{"compound": "AuCu3-type YIn3", "space_group": "Pm-3m", "system": "at 4 GPa", "method": "GGA-PBEsol", "lattice parameter along the a axis [angstrom]": 4.483, "theoretical density [g/cc]": 7.989, "mean nearest-neighbor separation [angstrom]": 3.170, "distance from indium to the closest atom in its first coordination shell [angstrom]": 3.170, "distance from In to its farthest first-shell neighbor [angstrom]": 3.170, "volume change [%]": -5.347, "lab value": "YIn3 (Pm-3m) at ambient pressure: a = 4.592 Å (experimental value quoted from Havinga et al. 1970)"}
{"compound": "hexagonal LaCl₃", "method": "GGA-PBEsol", "lattice parameter along the a axis [angstrom]": 7.427, "c [angstrom]": 4.312, "theoretical density [g/cc]": 3.954, "mean nearest-neighbor separation [angstrom]": 2.916, "lab value": "a = 7.478, c = 4.375 Å, density 3.84 g/cm³ (anhydrous, given as relative density)"}
{"compound": "MoSi₃C₄", "space_group": "P3m1, trigonal", "method": "r2SCAN meta-GGA", "lattice parameter along the a axis [angstrom]": 3.094, "c [angstrom]": 10.59, "theoretical density [g/cc]": 4.319, "mean nearest-neighbor separation [angstrom]": 1.903}
{"compound": "ordered Sc₀.₅In₀.₅N", "space_group": "R3m, rhombohedral", "system": "+2.25% [112̄0] uniaxial strain", "method": "GGA-PBEsol", "lattice parameter along the a axis [angstrom]": 3.473, "c [angstrom]": 16.77, "theoretical density [g/cc]": 5.255, "mean nearest-neighbor separation [angstrom]": 2.101, "distance from scandium to the closest atom in its first coordination shell [angstrom]": 2.074, "distance from Sc to its farthest first-shell neighbor [angstrom]": 2.113}
{"compound": "zinc-blende GaSb", "space_group": "F-43m", "system": "at 4 GPa", "method": "GGA-PBEsol", "lattice parameter along the a axis [angstrom]": 5.979, "theoretical density [g/cc]": 5.950, "mean nearest-neighbor separation [angstrom]": 2.589, "distance from antimony to the closest atom in its first coordination shell [angstrom]": 2.589, "distance from Sb to its farthest first-shell neighbor [angstrom]": 2.589, "volume change [%]": -6.375, "lab value": "GaSb (F-43m) at ambient pressure: density 5.6 g/cm³ (solid at its melting point); GaSb (sphalerite, F-43m) at ambient pressure: a = 6.095 Å (298 K)"}
{"compound": "GaInScN₃", "space_group": "P3m1, trigonal", "system": "(0001) biaxial strain, ε = +0.75%", "method": "GGA-PBEsol", "lattice parameter along the a axis [angstrom]": 3.187, "c [angstrom]": 7.599, "theoretical density [g/cc]": 6.745, "mean nearest-neighbor separation [angstrom]": 2.212, "distance from gallium to the closest atom in its first coordination shell [angstrom]": 2.176, "distance from Ga to its farthest first-shell neighbor [angstrom]": 2.185}
{"compound": "Cd2STe", "space_group": "P-4m2", "system": "-0.75% biaxial strain in the (001) plane", "method": "GGA-PBEsol", "lattice parameter along the a axis [angstrom]": 4.337, "c [angstrom]": 6.206, "theoretical density [g/cc]": 5.469, "mean nearest-neighbor separation [angstrom]": 2.617, "distance from sulfur to the closest atom in its first coordination shell [angstrom]": 2.563, "distance from S to its farthest first-shell neighbor [angstrom]": 2.563}
{"compound": "ThCr2Si2-type Ni₂BaAs₂", "method": "GGA-PBEsol", "lattice parameter along the a axis [angstrom]": 4.067, "c [angstrom]": 11.67, "theoretical density [g/cc]": 6.960, "mean nearest-neighbor separation [angstrom]": 2.542, "lab value": "a = 4.144, c = 11.656 Å (single crystal, 250 K, single-crystal X-ray diffraction)"}
{"compound": "YNiSb", "space_group": "F-43m", "system": "at 1 GPa", "method": "GGA-PBEsol", "lattice parameter along the a axis [angstrom]": 6.251, "theoretical density [g/cc]": 7.325, "mean nearest-neighbor separation [angstrom]": 2.707, "distance from nickel to the closest atom in its first coordination shell [angstrom]": 2.707, "distance from Ni to its farthest first-shell neighbor [angstrom]": 2.707, "volume change [%]": -0.939, "lab value": "YNiSb (F-43m) at ambient pressure: a = 6.312 Å (diffraction)"}
{"compound": "Al₃Cu₂", "space_group": "P3̄m1, trigonal", "method": "GGA-PBEsol", "lattice parameter along the a axis [angstrom]": 4.098, "c [angstrom]": 4.984, "theoretical density [g/cc]": 4.766, "mean nearest-neighbor separation [angstrom]": 2.456, "distance from aluminum to the closest atom in its first coordination shell [angstrom]": 2.446, "distance from Al to its farthest first-shell neighbor [angstrom]": 2.943, "lab value": "a = 4.106, c = 5.094 Å (powder)"}
{"compound": "CoW₂B₂", "space_group": "Immm, orthorhombic", "method": "GGA-PBEsol", "lattice parameter along the a axis [angstrom]": 3.162, "cell length b [angstrom]": 4.526, "c [angstrom]": 7.047, "theoretical density [g/cc]": 14.76, "mean nearest-neighbor separation [angstrom]": 2.091, "lab value": "a = 3.177, b = 4.564, c = 7.075 Å (diffraction, on the paper's own axes)"}
{"compound": "galena (PbS)", "space_group": "Fm3̄m, cubic", "method": "GGA-PBEsol", "lattice parameter along the a axis [angstrom]": 5.902, "theoretical density [g/cc]": 7.731, "mean nearest-neighbor separation [angstrom]": 2.951, "mean bond length at the Pb site for 6-fold coordination [angstrom]": 2.951, "lab value": "a = 5.936 Å (galena), density 7.59 g/cm³ (galena)"}
{"compound": "AlBaGeH", "space_group": "P3m1, trigonal", "system": "(0001) biaxial strain, ε = -2%", "method": "GGA-PBEsol", "lattice parameter along the a axis [angstrom]": 4.243, "c [angstrom]": 5.188, "theoretical density [g/cc]": 4.885, "mean nearest-neighbor separation [angstrom]": 2.127, "distance from germanium to the closest atom in its first coordination shell [angstrom]": 2.491, "distance from Ge to its farthest first-shell neighbor [angstrom]": 2.491, "lab value": "unstrained AlBaGeH (P3m1): a = 4.345, c = 5.216 Å (300 K, diffraction)"}
{"compound": "antifluorite Rb₂S", "method": "GGA-PBEsol", "lattice parameter along the a axis [angstrom]": 7.671, "theoretical density [g/cc]": 2.986, "mean nearest-neighbor separation [angstrom]": 3.322, "distance from sulfur to the closest atom in its first coordination shell [angstrom]": 3.322, "distance from S to its farthest first-shell neighbor [angstrom]": 3.322, "lab value": "a = 7.65 Å (antifluorite), density 2.912 g/cm³ (C1)"}
{"compound": "Ba2N", "space_group": "R-3m", "method": "GGA-PBEsol", "lattice parameter along the a axis [angstrom]": 3.921, "c [angstrom]": 22.48, "theoretical density [g/cc]": 4.804, "mean nearest-neighbor separation [angstrom]": 2.704, "distance from nitrogen to the closest atom in its first coordination shell [angstrom]": 2.704, "distance from N to its farthest first-shell neighbor [angstrom]": 2.704, "lab value": "a = 4.029, c = 22.425 Å (293 K)"}
{"compound": "LiBC", "space_group": "P6₃/mmc, hexagonal", "method": "GGA-PBEsol", "lattice parameter along the a axis [angstrom]": 2.739, "c [angstrom]": 6.943, "theoretical density [g/cc]": 2.191, "mean nearest-neighbor separation [angstrom]": 1.837, "distance from boron to the closest atom in its first coordination shell [angstrom]": 1.581, "distance from B to its farthest first-shell neighbor [angstrom]": 1.581, "lab value": "a = 2.75, c = 7.05 Å (hexagonal layered, powder, laboratory X-ray diffraction)"}
{"compound": "PdTiGe", "space_group": "F4̄3m, cubic", "system": "under an applied pressure of 10 GPa", "method": "GGA-PBEsol", "lattice parameter along the a axis [angstrom]": 5.771, "theoretical density [g/cc]": 7.841, "mean nearest-neighbor separation [angstrom]": 2.499, "distance from palladium to the closest atom in its first coordination shell [angstrom]": 2.499, "distance from Pd to its farthest first-shell neighbor [angstrom]": 2.499, "volume change [%]": -5.698}
{"compound": "B2 RhAl", "space_group": "Pm-3m", "method": "GGA-PBEsol", "lattice parameter along the a axis [angstrom]": 2.972, "theoretical density [g/cc]": 8.216, "mean nearest-neighbor separation [angstrom]": 2.574, "lab value": "a = 2.981 Å (B2), density 8.1 g/cm³ (X-ray)"}
{"compound": "ordered In₀.₅Al₀.₅P", "space_group": "P3m1, trigonal", "method": "GGA-PBEsol", "lattice parameter along the a axis [angstrom]": 3.997, "c [angstrom]": 6.581, "theoretical density [g/cc]": 3.716, "mean nearest-neighbor separation [angstrom]": 2.410, "distance from aluminum to the closest atom in its first coordination shell [angstrom]": 2.363, "distance from Al to its farthest first-shell neighbor [angstrom]": 2.416}
{"compound": "Al₆Ag", "space_group": "R3̄, rhombohedral", "method": "GGA-PBEsol", "lattice parameter along the a axis [angstrom]": 7.546, "c [angstrom]": 6.951, "theoretical density [g/cc]": 3.921, "mean nearest-neighbor separation [angstrom]": 2.823}
{"compound": "ordered Mg₀.₅Cd₀.₅S", "space_group": "P4̄m2, tetragonal", "method": "GGA-PBEsol", "lattice parameter along the a axis [angstrom]": 4.073, "c [angstrom]": 5.693, "theoretical density [g/cc]": 3.531, "mean nearest-neighbor separation [angstrom]": 2.466, "distance from sulfur to the closest atom in its first coordination shell [angstrom]": 2.447, "distance from S to its farthest first-shell neighbor [angstrom]": 2.524}
{"compound": "NaSbF₆", "space_group": "Fm3̄m, cubic", "system": "+1.5% [111] uniaxial strain", "method": "r2SCAN meta-GGA", "lattice parameter along the a axis [angstrom]": 8.279, "theoretical density [g/cc]": 3.029, "mean nearest-neighbor separation [angstrom]": 1.937, "lab value": "unstrained NaSbF6 (NaSbF6 type, cubic, Fm-3m): a = 8.184 Å"}
{"compound": "marshite (CuI)", "method": "r2SCAN meta-GGA", "lattice parameter along the a axis [angstrom]": 6.019, "theoretical density [g/cc]": 5.800, "mean nearest-neighbor separation [angstrom]": 2.606, "lab value": "a = 6.06 Å (zincblende), density 5.67 g/cm³ (cubic, 298 K)"}
{"compound": "BN", "space_group": "F-43m", "system": "-1% biaxial strain in the (111) plane", "method": "GGA-PBEsol", "lattice parameter along the a axis [angstrom]": 3.585, "theoretical density [g/cc]": 3.577, "mean nearest-neighbor separation [angstrom]": 1.549, "distance from boron to the closest atom in its first coordination shell [angstrom]": 1.549, "distance from B to its farthest first-shell neighbor [angstrom]": 1.563, "(111) out-of-plane strain [%]": 0.165, "lab value": "unstrained BN (zincblende, F-43m): a = 3.615 Å (298 K), density 3.45 g/cm³ (experimental, not X-ray)"}
{"compound": "B2 IrAl", "space_group": "Pm-3m", "method": "GGA-PBEsol", "lattice parameter along the a axis [angstrom]": 2.991, "theoretical density [g/cc]": 13.61, "mean nearest-neighbor separation [angstrom]": 2.590, "mean bond length at the Ir site for 8-fold coordination [angstrom]": 2.590, "lab value": "a = 2.988 Å (polycrystal, X-ray diffraction), density 13.709 g/cm³ (X-ray)"}
{"compound": "tetragonal PbTiO3", "space_group": "P4mm", "method": "GGA-PBEsol", "lattice parameter along the a axis [angstrom]": 3.862, "theoretical density [g/cc]": 7.927, "mean nearest-neighbor separation [angstrom]": 1.991, "distance from lead to the closest atom in its first coordination shell [angstrom]": 2.494, "distance from Pb to its farthest first-shell neighbor [angstrom]": 2.783, "lab value": "a = 3.889 Å (macedonite, tetragonal), density 7.9 g/cm³ (single crystal)"}
{"compound": "anti-rutile Ti₂N", "system": "(001) biaxial strain, ε = +1.2%", "method": "GGA-PBEsol", "lattice parameter along the a axis [angstrom]": 4.962, "c [angstrom]": 2.985, "theoretical density [g/cc]": 4.958, "mean nearest-neighbor separation [angstrom]": 2.061, "distance from titanium to the closest atom in its first coordination shell [angstrom]": 2.061, "distance from Ti to its farthest first-shell neighbor [angstrom]": 2.088, "lab value": "unstrained Ti2N (P42/mnm): a = 4.945, c = 3.034 Å (database), density 4.91 g/cm³ (X-ray density)"}
{"compound": "Mg₂SrN₂", "space_group": "P3̄m1, trigonal", "method": "GGA-PBEsol", "lattice parameter along the a axis [angstrom]": 3.605, "c [angstrom]": 6.319, "theoretical density [g/cc]": 3.834, "mean nearest-neighbor separation [angstrom]": 2.271, "distance from magnesium to the closest atom in its first coordination shell [angstrom]": 2.158, "distance from Mg to its farthest first-shell neighbor [angstrom]": 2.241, "lab value": "a = 3.622, c = 6.359 Å"}
{"compound": "rocksalt PbSe", "space_group": "Fm3̄m, cubic", "system": "under an applied pressure of 4 GPa", "method": "GGA-PBEsol", "lattice parameter along the a axis [angstrom]": 5.969, "theoretical density [g/cc]": 8.939, "mean nearest-neighbor separation [angstrom]": 2.984, "distance from lead to the closest atom in its first coordination shell [angstrom]": 2.984, "distance from Pb to its farthest first-shell neighbor [angstrom]": 2.984, "volume change [%]": -6.483, "lab value": "PbSe (NaCl type, Fm-3m) at ambient pressure: a = 6.127 Å (300 K), density 8.274 g/cm³ (300 K)"}
{"compound": "B1 ZnO", "method": "GGA-PBEsol", "lattice parameter along the a axis [angstrom]": 4.274, "theoretical density [g/cc]": 6.923, "mean nearest-neighbor separation [angstrom]": 2.137, "shortest distance between zinc and a neighbouring atom [angstrom]": 2.137, "lab value": "a = 4.275 Å (rocksalt, high-pressure phase, X-ray diffraction), density 6.91 g/cm³ (rock salt)"}
{"compound": "ZnSiN₂", "space_group": "R3m, rhombohedral", "system": "(0001) biaxial strain, ε = -0.75%", "method": "PBE+D3(BJ)", "lattice parameter along the a axis [angstrom]": 3.034, "c [angstrom]": 15.65, "theoretical density [g/cc]": 4.848, "mean nearest-neighbor separation [angstrom]": 1.775, "distance from silicon to the closest atom in its first coordination shell [angstrom]": 1.649, "distance from Si to its farthest first-shell neighbor [angstrom]": 1.649}
{"compound": "SnAuPdSb", "space_group": "P3m1, trigonal", "method": "GGA-PBEsol", "lattice parameter along the a axis [angstrom]": 4.216, "c [angstrom]": 5.537, "theoretical density [g/cc]": 10.60, "mean nearest-neighbor separation [angstrom]": 2.752}